Calculated properties

Within revTPSS, InAl3P2As2 (R3m) (-0.75% biaxial strain in the (0001) plane) is found to have a theoretical lowest direct bandgap of 1.954 eV.
ordered Sn0.75Si0.25O2 (Pmmm) (-1% (010) biaxial strain) was studied in HSEsol, where its theoretical lowest direct bandgap equals 2.694 eV.
cubic O2Zr was studied in PBE0@PBE, where its theoretical lowest direct bandgap equals 6.442 eV. Experimentally, O2Zr (monoclinic, P21/c) has a smallest direct gap of 5.3 eV (electron energy loss spectroscopy).
Within HSE06@PBE, Ge2Si3Sn (Imm2) (-1% (001) biaxial strain) is found to have a theoretical lowest direct bandgap of 0.826 eV.
LaYO3 (P3m1) (on the lattice of LaScO3) was studied in DFT (PBE), where its theoretical lowest direct bandgap equals 4.503 eV.
Within r2SCAN meta-GGA, AgZn2GaS4 (Pmn21) is found to have a theoretical lowest direct bandgap of 2.173 eV.
ordered CdS0.75Se0.25 (Pm) was studied in DFT-LDA, where its theoretical lowest direct bandgap equals 0.580 eV.
Within DFT-LDA, Ru4GeSi3 (R3) (-1% biaxial strain in the (0001) plane) is found to have a theoretical lowest direct bandgap of 0.243 eV.
As3In7P4 (Cm) was studied in DFT (PBE), where its theoretical lowest direct bandgap equals 0.183 eV.
gamma-BrCu (uniaxial strain ∥ [110]: -0.8%) was studied in DFT (PBEsol), where its theoretical lowest direct bandgap equals 0.437 eV. Experiment gives unstrained BrCu (cubic, F-43m) a band gap of 2.94 eV (293 K).
cubic perovskite HfO3Sr (3 GPa) was studied in GW (G0W0 from PBE), where its theoretical lowest direct bandgap equals 5.879 eV. Measurements on HfO3Sr (Pnma) find a band gap of 6.1 eV (film, spectroscopic ellipsometry).
AsGaIn2Sb2 (P3m1) (6 GPa) was studied in r2SCAN+rVV10 (remark: doubtful: the gap is so narrow that the bands may be crossed or inverted), where its theoretical lowest direct bandgap equals 0.074 eV.
BiCd2O6Ta (R-3) (-3% (0001) biaxial strain, out-of-plane dimension fixed) was studied in DFT (PBE), where its theoretical lowest direct bandgap equals 1.998 eV.
Within GW (G0W0 from PBE), rock-salt ClRb is found to have a theoretical lowest direct bandgap of 7.758 eV. As measured, ClRb (Fm-3m) has a band gap of 8.2 eV (NaCl type).
Within PBEsol+D3(BJ), 2H-AlCuO2 (P6_3/mmc) (-1.2% (0001) biaxial strain) is found to have a theoretical lowest direct bandgap of 2.425 eV.
rock-salt BN was studied in GW (G0W0 from PBE), where its theoretical lowest direct bandgap equals 6.722 eV. As measured, BN (hexagonal (layered), P63/mmc) has a smallest direct gap of 6.42 eV (film, 300 K, photocurrent excitation spectroscopy).
Within HSE06@PBE, FH2La (P6/mmm) (uniaxial strain ∥ [11-20]: -3%) is found to have a theoretical lowest direct bandgap of 3.130 eV.
BaSrZr2O6 (P4/mmm) (-2.4% biaxial strain in the (110) plane) was studied in HSE06@PBE, where its theoretical lowest direct bandgap equals 5.240 eV.
Within GW (G0W0 from PBE), cubic BaO3Ti (uniaxial strain ∥ [111]: -2.4%) is found to have a theoretical lowest direct bandgap of 3.023 eV. In experiments on unstrained BaO3Ti (Pm-3m), the band gap is 3.41 eV (thermal gap from high-temperature equilibrium conductivity (above 600 C), conductivity minimum vs PO2).
Within HSE06 hybrid DFT, ordered Cd0.25Zn0.75S (Pm) is found to have a theoretical lowest direct bandgap of 3.041 eV. Experiment gives Cd0.25Zn0.75S (alloy, P63mc) a band gap of 3.2 eV (film, optical absorption).
Li2O3Te (Cc) was studied in r2SCAN meta-GGA, where its theoretical lowest direct bandgap equals 3.462 eV.
Al3As2InSb2 (Amm2) was studied in PBE0, where its theoretical lowest direct bandgap equals 1.667 eV.
Within PBE+D3, P2PbSn (R3m) (+1.5% (0001) biaxial strain) is found to have a theoretical lowest direct bandgap of 0.471 eV.
ordered Zr0.5Hf0.5Se2 (P-4m2) was studied in HSE06@PBE, where its theoretical lowest direct bandgap equals 1.203 eV.